Calculated properties

Experiment gives AgNbO3 (Pbcm) a = 5.546, b = 5.603, c = 15.636 Å (292 K, diffraction, on the paper's own axes). Within rev-vdW-DF2, AgNbO3 [Pbcm] is found to have a unit-cell parameter a of 5.570 angstrom, a b-axis length of 5.644 angstrom and a lattice constant c of 15.622 angstrom.
Within r²SCAN, berndtite (SnS2) [#164] is found to have a G (polycrystalline average) of 16.8 GPa, a polycrystalline Young's modulus E of 41.2 GPa, a Poisson's ratio of a randomly oriented polycrystal of 0.227, a second-order elastic constant C12 of 31.9 GPa, a second-order elastic constant C13 of 4.9 GPa and a second-order elastic constant C44 of 4.2 GPa.
jadarite (NaLiHSiB3O8) was studied in MS2, where its bulk modulus B equals 58 GPa.
Experiment gives Cu3SbSe3 (Pnma) an optical gap of 0.95 eV (roughly, from a Tauc plot for an indirect gap, at room temperature, by optical absorption, on a powder). bytízite (Cu3SbSe3) (geometry optimized with r2SCAN) was studied in DD-r2SCANH with spin-orbit coupling, where its calculated electronic band gap equals 1.13 eV.
Within SCAN, ReO3-type ScF3 is found to have a calculated electronic band gap of 7.02 eV.
Experimentally, Cr3C2 (Pnma) has a formation enthalpy of -87.8 kJ/mol (orthorhombic, 298 K). Cr3C2 [Pnma] was studied in MACE-MPA-0 (a learned potential that was trained on PBE), at its own relaxed structure and not DFT's, where its heat of formation equals -0.11 eV/atom.
In the lab, InAs (F-43m) shows a = 6.058 Å (cubic). Within revPBE, zinc-blende InAs [F-43m] is found to have a unit-cell parameter a of 6.235 angstrom.
In the lab, Cr2O3 (R-3c) shows an electronic permittivity of 6.5 (from n squared). Within HSE06, alpha-Cr2O3 (structure relaxed with r2SCAN+D4) (remark: on the structure from r²SCAN+D4) is found to have an ε_inf of 5.27.
Measurements on BaRuO3 (R-3m) find a = 5.75, c = 21.6 Å (9R, ceramic). Within MS2, 9R-BaRuO3 is found to have a unit-cell parameter a of 5.758 angstrom and a lattice constant c of 21.478 angstrom.
monoclinic BiMnO3 [#15] was studied in PBE+D3 (remark: the same as without the splitting, since it is a metal in PBE+D3), where its highest zone-centre mode frequency (LO/TO splitting included) equals 520 1/cm.
In experiments on NbO2 (I41/a), the formation enthalpy is -795 kJ/mol (298 K). Within r²SCAN, α-NbO2 [I41/a] is found to have a heat of formation of -2.79 eV/atom.
When CuAlS2 (I-42d) is measured, the bulk modulus is 94 GPa (chalcopyrite). chalcopyrite CuAlS2 [#122] was studied in PBE0, where its bulk modulus B equals 82 GPa.
In experiments on Ag5IO6 (R-3c), the band gap is 1.4 eV (optical). Ag5IO6 [R-3c] was studied in HSE06, where its calculated E_g^dir equals 1.20 eV.
Ti2InC MAX phase was studied in r²SCAN, where its cohesive energy equals 5.64 eV/atom.
As measured, VAl3 (I4/mmm) has a formation enthalpy of -111 kJ/mol (at 298 K, by calorimetry). Within rev-vdW-DF2, D022 VAl3 [I4/mmm] is found to have a heat of formation of -0.28 eV/atom.
When IrO2 (P42/mnm) is measured, the formation enthalpy is -240.2 kJ/mol. rutile-type IrO2 was studied in PET-OMATPES (a learned potential that was trained on r2SCAN), at its own relaxed structure and not DFT's, where its heat of formation equals -0.87 eV/atom.
Within vdW-DF-cx, cubic Zr3Al [#221] is found to have a heat of formation of -0.32 eV/atom.
When BaMgF4 (Cmc21) is measured, the refractive index is 1.4674 (single crystal, greatest principal value). BaMgF4 [Cmc21] was studied in LDA (remark: of the electrons alone, at long wavelengths), where its refractive index equals 1.55 and its refractive index anisotropy (Δn) equals 0.0294.
Experiment gives Mg(OH)2 (P-3m1) a cohesive energy of 2007 kJ/mol, or 4.16 eV per atom (standard enthalpy of atomisation). Within r²SCAN, brucite Mg(OH)2 [#164] is found to have a cohesive energy of 4.28 eV/atom.
Within r2SCANh, orthorhombic CaPtO3 [#63] is found to have a heat of formation of -1.79 eV/atom.
Experimentally, Ti3SiC2 (P63/mmc) has a = 3.067, c = 17.671 Å (312 MAX phase). Within LDA, Ti3SiC2 [P63/mmc] is found to have a unit-cell parameter a of 3.021 angstrom and a lattice constant c of 17.434 angstrom.
La2ZrS5 [Pnma] was studied in r2SCAN+rVV10, where its heat of formation equals -2.33 eV/atom.
Experiment gives ErPt2 (Fd-3m) a formation enthalpy of -323.3 kJ/mol (powder, direct synthesis calorimetry). C15 ErPt2 was studied in vdW-DF-cx, where its heat of formation equals -1.12 eV/atom.
As measured, CuAl2O4 (Fd-3m) has a volume of 9.40 Å³/atom (diffraction). CuAl2O4 [Fd-3m] was studied in B3LYP, where its cell volume per atom equals 9.6 Å³ per atom.
As measured, PrNi (Cmcm) has a volume of 22.06 Å³/atom (diffraction). Within r2SCANh, orthorhombic PrNi [#63] is found to have a cell volume per atom of 22.2 Å³ per atom.
Within HSE06, rutile MnF2 [#136] (remark: in its own antiferromagnetic order) is found to have a net spin moment of 0.00 μB per atom.
In the lab, Bi12GeO20 (I23) shows a bulk modulus of 63 GPa (powder, synchrotron X-ray diffraction under pressure). sillenite Bi12GeO20 was studied in LDA, where its bulk modulus B equals 70 GPa.
Experimentally, Th7Rh3 (P63mc) has a formation enthalpy of -757.3 kJ/mol (hexagonal, 298 K). Th7Rh3 [P63mc] was studied in r²SCAN, where its heat of formation equals -0.61 eV/atom.
Experiment gives Cu2CdSiS4 (Pmn21) a volume of 19.24 Å³/atom (diffraction). Within revPBE+D3, wurtz-stannite Cu2CdSiS4 is found to have a cell volume per atom of 18.5 Å³ per atom.
Within vdW-DF-cx, Nb4AlC3 [P63/mmc] is found to have a bulk modulus B of 227 GPa.
Measurements on CsYTe3O8 (R-3) find a = 7.377, c = 28.933 Å (298 K, diffraction). CsYTe3O8 [R-3] was studied in BEEF-vdW, where its unit-cell parameter a equals 7.483 angstrom and its lattice constant c equals 29.732 angstrom.
Measurements on LuN (Fm-3m) find a band gap of 1.6 eV (rock-salt). Within PBE0, LuN [Fm-3m] is found to have a calculated electronic band gap of 1.53 eV.